Simulation summary

According to GGA-PBEsol, Ga₃AsN₂ (space group P3m1) has an atomic volume of 14.7 A^3/atom. According to BEEF-vdW, Mg6Ga3Si2Ge (space group C2) (-0.8% biaxial strain in the (001) plane) has an atomic volume of 19.6 A^3/atom. According to MS0, GaAl₂BP₄ (space group Amm2) has an atomic volume of 18.1 A^3/atom. According to r2SCAN+D3(BJ), ordered Mg₀.₆Zn₀.₄Te (space group I4̄m2) has an atomic volume of 31.1 A^3/atom. According to LDA, B₅N₃P₂ (space group Imm2) has an atomic volume of 7.8 A^3/atom. According to GGA-PBEsol, YNiSi2 (space group R-3m) has an atomic volume of 16.1 A^3/atom. According to TPSS, TiAg (space group Pm3̄m) has an atomic volume of 17.3 A^3/atom. Experiment gives TiAg (P4/mmm) a volume of 17.17 Å³/atom (diffraction). According to GGA-PBEsol, HfWTi2Si4 (space group Pm) has an atomic volume of 14.8 A^3/atom. According to GGA-PBEsol, Ti₂MoSn (space group P4/mmm) has an atomic volume of 16.8 A^3/atom. At the GGA-PBEsol level, MoH (space group P63/mmc) shows an atomic volume of 8.6 A^3/atom. According to GGA-PBEsol, Ti₆Ga₂C (space group P4/mmm) has an atomic volume of 14.7 A^3/atom. According to LDA, Cd₄HgS₃Se₂ (space group Imm2) has an atomic volume of 25.7 A^3/atom.